Zr3Ti5N4 (Amm2) by LDA => calculated energy band gap 0.00 eV
Nb2AlC MAX phase (10-10) surface (P6_3/mmc), 5.4 Å thick layer by r2SCAN => WF 4.35 eV
Pb4Hf2TiSnO12 (I4mm) by LDA => hole effective mass (harmonic mean over directions) 0.583 m_e
Zr2IrAuSn2 (11-20) surface (R3m), 6.8 Å thick layer by r2SCAN+D3(BJ)-ATM => E_surf 1.97 J/m^2
corundum-type Ga2O3, neutral interstitial O (O_i), simulation box of 40 atoms by PBEsol => calculated largest gap near EF 2.111 eV, calculated HOMO-LUMO gap 2.111 eV; vs observed: undoped Ga2O3 (α, corundum, R-3c): band gap = 5.1 eV
GeSSe (P3m1), neutral antisite S on the Se sublattice (S_Se) (site 1 of 2), 24-atom supercell, referenced to the pure elements by PBE+D3 => E_f -0.29 eV
L12 ScPt3 (1 1 1) surface, 9.2 Å thick layer by r2SCAN => near-Fermi-level density of states (DOS, window half-width ≈ 0.2 eV) 0.908 states/eV per atom
Co2ZnGe (Fm-3m), (110) surface, 8.0 Å film by PBE => calculated energy band gap 0.00 eV
GeSiC2 (I-42d), (110) surface, 11.1 Å film, hydrogen-capped by r2SCAN => calculated Eg (direct) 2.401 eV
Mg3H2Cl4 (I4/mmm), neutral Mg-site vacancy (V_Mg) (6-fold site), simulation box of 36 atoms by PBE0@PBE (remark: doubtful) => calculated largest gap near EF 3.859 eV
BeSiCTe (R3m) by PBE+D3(BJ) => lattice constant a 3.430 Å, c-axis length 18.83 Å, theoretical density 4.588 g/cm3, mean NN distance 2.020 Å, mean layer spacing 6.276 Å
Ge5Si3 (Pmm2), Ga atom occupying a Ge lattice site (Ga_Ge) (next to 4 Ge), 1 of 20 replaced by r2SCAN => lattice constant a 3.939 Å, unit-cell parameter b 7.880 Å, c-axis length 5.579 Å, average nearest-neighbor distance at the 4-coordinate dopant site 2.427 Å, change in average atomic volume -0.022 %
Si3GeN4O2 (P1) by PBE => energy of mixing ΔE_mix (reference states: Ge2N2O and Si2N2O, both in space group Cmc21) 2.705 meV per atom
Si2GeN4 (P21/m) by PBEsol => theoretical density 3.958 g/cm3, mean NN distance 1.748 Å, lattice constant a 7.742 Å, unit-cell parameter b 2.965 Å, c-axis length 7.774 Å, conventional-cell β 119.6 °
wurtzite AlSb (P63mc) by CHGNet 0.3.0 (machine-learned potential) => cell volume per atom 30.0 Å³/atom; vs observed: AlSb (F-43m): volume = 28.86 Å³/atom (diffraction)
Pt2Si3 (0001) surface (P6_3/mmc), 18.0 Å thick layer by PW91 => near-Fermi-level density of states (DOS, window half-width ≈ 0.2 eV) 0.318 states/eV per atom
zinc-blende GaAs (1 1 0) surface (F-43m), 6.0 Å thick layer by HSE06 => electron affinity χ 4.59 eV; vs observed: electron affinity = 4 eV ((110) face, disordered oxygen-covered surface, in UHV)
B20 NiSi (0 0 1) surface (P2_13), 6.7 Å thick layer by LDA (remark: doubtful: it includes the strain energy of another functional's geometry) => E_surf 1.42 J/m^2
Ca3WO6 (P2_1/c), Cl atom occupying an O lattice site (Cl_O) (site 3 of 3), 8.33% Cl-doped by PBEsol => total spin moment per cell 0.959 μ_B, maximum local spin moment 0.519 μ_B
Na2AgSb (Cmcm) by PBE => cell volume per atom 26.8 Å³/atom; vs observed: volume = 26.50 Å³/atom (diffraction)
Mo4S7Se (P3m1), Re substituting for Mo (site 3 of 4), 1 in 16 by PBE+D3(BJ) => lattice constant a 3.155 Å, c-axis length 24.27 Å, average nearest-neighbor distance at the 6-coordinate dopant site 2.457 Å, change in average atomic volume -0.626 %
Si5C3Ge2 (Cm), Ga atom occupying a Si lattice site (Ga_Si) (site 2 of 5), 1 of 15 replaced by PW91 => near-Fermi-level density of states (DOS, window half-width ≈ 0.4 eV) 0.169 states/eV per atom
MgZnI4 (P2/m) by r2SCAN+D3(BJ) => hole effective mass (harmonic mean over directions) 0.710 m_e
Na2PdC2 (P-3m1), B substituting for C, under -1.2% of biaxial strain in the (0001) plane (on the ordered crystal's own axes), 16.7% B by HSE06 => calculated largest gap near EF 0.815 eV, calculated HOMO-LUMO gap 0.000 eV, total spin moment per cell 1 μ_B, maximum local spin moment 0.239 μ_B; vs observed: undoped Na2PdC2 (P-3m1): smallest direct gap = 2.09 eV (powder, diffuse reflectance)
2H-WSSe by r2SCAN+D3(BJ) => lattice constant a 3.233 Å, c-axis length 12.71 Å, theoretical density 8.514 g/cm3, mean NN distance 2.449 Å, mean layer spacing 6.355 Å
ZrB12 (Fm-3m), (001) surface, 3.7 Å film by PBEsol => near-Fermi-level density of states (DOS, window half-width ≈ 0.2 eV) 0.497 states/eV per atom
cubic SrF2 (3 1 1) surface, 10.4 Å thick layer by PBEsol => mean NN distance 2.356 Å, z_max − z_min of the slab's atomic positions 9.398 Å, min. internuclear distance 2.244 Å
NbWCr2N2 (P4/nmm) by r2SCAN (remark: doubtful: it includes the strain energy of another functional's geometry) => formation energy per atom -0.47 eV per atom
chalcopyrite ZnGeP2 (I-42d), neutral Ge-site vacancy (V_Ge), 32-atom supercell, referenced to the pure elements by LDA => E_f 4.12 eV
InAl2P3 (11-20) surface (P3m1), 4.0 Å thick layer by PBE => calculated energy band gap 2.16 eV
AlInN2 (1 1 0) surface (P4/mmm), 6.6 Å thick layer by revTPSS => calculated Eg (direct) 1.518 eV; vs observed: Al0.5In0.5N (alloy, wurtzite, P63mc): optical gap = 2.56 eV (film, sputtered on sapphire, degenerate n-type 10^20-10^21 cm-3, Burstein-Moss shifted)
Sc2InGaN4 (I4/mmm), Ti atom occupying a Ga lattice site (Ti_Ga), 1 of 4 replaced by PBE => calculated largest gap near EF 0.530 eV, calculated HOMO-LUMO gap 0.000 eV